Computed values

1. Sn2MgO3 [Pmmn], neutral antisite Mg on the Sn sublattice, calculated in a cell of 24 atoms: HSE06+D3(BJ) calculated largest energy gap near the Fermi level 1.975 eV, calculated ε(lowest unoccupied) − ε(highest occupied) 1.975 eV
2. Sn2CaBr6 [C2/m], 2D slab, 2-layer-thick film: r2SCAN-L ionization potential (IP) 6.58 eV
3. MoLi4O5 [P-1], O-site P (site 2 of 5), 1-in-20 replacement: PBEsol (remark: doubtful: differences from other cells or methods may come from unequal k-meshes, smearings or other settings) largest local spin magnetic moment μ_spin 0.364 μB
4. alpha′-FeCo: PBEsol density of states within about 0.4 eV of the Fermi energy 0.875 states/eV per atom, DOS spin polarization near E_F -64.44 %, largest local spin magnetic moment μ_spin 2.750 μB; vs experimental value: ordered moment 2.9 μB (for Fe, ordered alloy, neutron diffraction and magnetometer)
5. LiZrMn2Se6 [P-3m1]: rVV10 density of states within about 0.4 eV of the Fermi energy 0.504 states/eV per atom, DOS spin polarization near E_F 21.92 %, largest local spin magnetic moment μ_spin 3.454 μB
6. CoIr5Mg2B2 [P4/mbm], neutral interstitial H, 40-atom supercell, referenced to the pure elements: N12 (remark: doubtful: it includes the strain energy of another functional's geometry) formation energy E_f 0.19 eV
7. TaNbMoP3 [Cm]: HSE06 density of states within about 0.2 eV of the Fermi energy 0.319 states/eV per atom
8. tetragonal double perovskite AuAgCs2Cl6, Cl-site Te (next to 1 Ag), 1-in-24 replacement: PBEsol (remark: doubtful) ΔE_sub 2.71 eV
9. V4Au2CN [P-3m1]: r2SCAN-L density of states within about 0.4 eV of the Fermi energy 0.695 states/eV per atom
10. rutile-type silica: r2SCAN elastic stiffness c44 258.7 GPa, polycrystalline Poisson's ratio ν (Hill average) 0.206, longitudinal sound velocity v_l (polycrystalline) 12.02 km/s, transverse elastic wave velocity in the polycrystal 7.313 km/s, Debye temperature from elastic wave velocities 1213 K; vs experimental value: C44 252 GPa (stishovite (rutile structure), 298 K), Poisson's ratio 0.204 (ultrasonic sound velocities), longitudinal speed of sound 11.92 km/s (stishovite, 300 K), transverse speed of sound 7.16 km/s (stishovite, 300 K), Debye temperature 1217 K (stishovite, 298 K, from elastic constants, from room-temperature elastic moduli)
11. ZnCu7 [Fm-3m], neutral vacant Cu site (next to 12 Cu), Cu-rich environment, 32 atoms per supercell: PET-OMat-S (machine-learned potential) formation energy E_f 1.13 eV
12. Sr5Ca3Si4 [Pm], Sc substituting for Sr (site 3 of 5), 1 in 10: r2SCAN a-axis lattice constant 7.932 angstrom, cell length b 4.939 angstrom, unit-cell edge length c 9.269 angstrom, mean dopant-site bond length (CN = 11) 3.545 angstrom, relative change in volume per atom -2.558 %
13. CsCdAs3O6 [R3]: rev-vdW-DF2 calculated largest energy gap near the Fermi level 2.528 eV, calculated ε(lowest unoccupied) − ε(highest occupied) 2.528 eV
14. FeMnS3(010) slab [P21/m], film 4.8 angstroms in thickness: PBEsol (remark: doubtful) γ_surf 0.77 J/m^2
15. AlLa3MgS7 [P63], S-site Cl (site 3 of 3), 1-in-14 replacement: PBEsol ΔE_sub 0.65 eV
16. MnO2 [Pnnm], neutral Li interstitial, 24-atom cell: PBEsol largest host-atom relaxation distance 0.142 angstrom
17. ordered MoS0.25SeTe0.75 [Cm], neutral antisite Mo on the Se sublattice (site 4 of 4), calculated in a cell of 24 atoms: r2SCAN+rVV10 mean radial displacement of the defect's first coordination shell (positive outward) -0.047 angstrom, largest host-atom relaxation distance 0.171 angstrom
18. Bi4Pt2Rh [C2/m]: PBEsol (remark: without LO-TO splitting) top zone-centre optical mode 177 cm-1
19. Ag6YMg [C2/m], Y-site Lu, 1-in-4 replacement: r2SCAN+SOC density of states within about 0.4 eV of the Fermi energy 0.358 states/eV per atom
20. LaCuIn [P31m], Pb substituting for In, 1 in 9: BEEF-vdW density of states within about 0.4 eV of the Fermi energy 0.725 states/eV per atom
21. TcTl2F6 [P-3m1], Tl-site Pb, 1-in-6 replacement: LAK (remark: doubtful: the average over energy may be far from the value at the Fermi level itself, and can even change the other way) density of states within about 0.4 eV of the Fermi energy 0.914 states/eV per atom
22. SnPd2 [Pnma], Sn-site Mo, 1-in-8 replacement: r2SCAN density of states within about 0.4 eV of the Fermi energy 0.505 states/eV per atom
23. BiPtS [P213]: r2SCAN formation energy -0.37 eV/atom
24. In4Mo2Sc [I4/mmm]: SCAN density of states within about 0.4 eV of the Fermi energy 0.549 states/eV per atom